When CoSi (Pnma) (-1.2% biaxial strain in the (001) plane) is calculated with DFT-PBEsol (remark: without LO-TO splitting), the ω_max(Γ) is 484 1/cm. Experiment gives unstrained CoSi (B20 cubic, P213) a highest zone-centre phonon of 423.4 cm⁻¹ (single crystal, 40 K, inelastic neutron scattering).

We ran rVV10 on trigonal ZrPt₂S₂Se₄ (P3m1, No. 156) ([112̄0], [11̄00] shear strain component = +1.5%) (remark: without LO-TO splitting) and found that its ω_max(Γ) is 299 1/cm.

We ran DFT (r2SCAN) on rhombohedral ordered Zn₀.₂₅Hg₀.₇₅Te (R3m, No. 160) (remark: without LO-TO splitting) and found that its ω_max(Γ) is 176 1/cm.

We ran DFT (LDA) on Ru2Si (Fm-3m) (remark: without LO-TO splitting) and found that its ω_max(Γ) is 413 1/cm.

We ran DFT-PBEsol on monoclinic Cs₂TeBr₃Cl₃ (Cm, No. 8) (remark: doubtful: it relaxed to a cell whose proportions differ from the given one's by over 8%; without LO-TO splitting) and found that its ω_max(Γ) is 254 1/cm.

We ran DFT-PBEsol on hexagonal ScInSe₂ (P6₃/mmc, No. 194) (remark: without LO-TO splitting) and found that its ω_max(Γ) is 291 1/cm.

We ran DFT (r2SCAN) on trigonal CsK₂Br₃ (P3̄m1, No. 164) (remark: without LO-TO splitting) and found that its ω_max(Γ) is 143 1/cm.

We ran DFT-PBEsol on tetragonal TaRhNiLi (I4̄m2, No. 119) (remark: without LO-TO splitting) and found that its ω_max(Γ) is 494 1/cm.

When tetragonal ordered Hf₀.₅Ti₀.₅Al (P4/mmm, No. 123) ([001], [110] shear strain component = +3%) is calculated with DFT-PBEsol (remark: without LO-TO splitting), the ω_max(Γ) is 318 1/cm.

We ran DFT-PBEsol on monoclinic SiSSe (Cc, No. 9) (remark: without LO-TO splitting) and found that its ω_max(Γ) is 511 1/cm.

We ran hybrid DFT (HSE06) on Ni2PdS4 (Cmmm) (at 6 GPa) (remark: without LO-TO splitting) and found that its ω_max(Γ) is 359 1/cm.

When monoclinic BaMgB₂O₅ (C2, No. 5) (+1% isotropic strain within the (100) plane) is calculated with DFT (r2SCAN) (remark: without LO-TO splitting), the ω_max(Γ) is 1371 1/cm.

When orthorhombic TiTaMo₄ (Cmmm, No. 65) is calculated with PET-MAD-S 1.6 (machine-learned potential) (remark: without LO-TO splitting), the ω_max(Γ) is 265 1/cm.

When orthorhombic MgCuO₂ (Cmme, No. 67) (+1.5% [010] uniaxial strain) is calculated with DFT (r2SCAN) (remark: without LO-TO splitting), the ω_max(Γ) is 538 1/cm.

When Ba2PI (P-3m1) is calculated with DFT-PBEsol (remark: without LO-TO splitting), the ω_max(Γ) is 224 1/cm.

We ran DFT-PBEsol on tetragonal BaGa₄Zn₃ (P4/mmm, No. 123) (remark: without LO-TO splitting) and found that its ω_max(Γ) is 196 1/cm.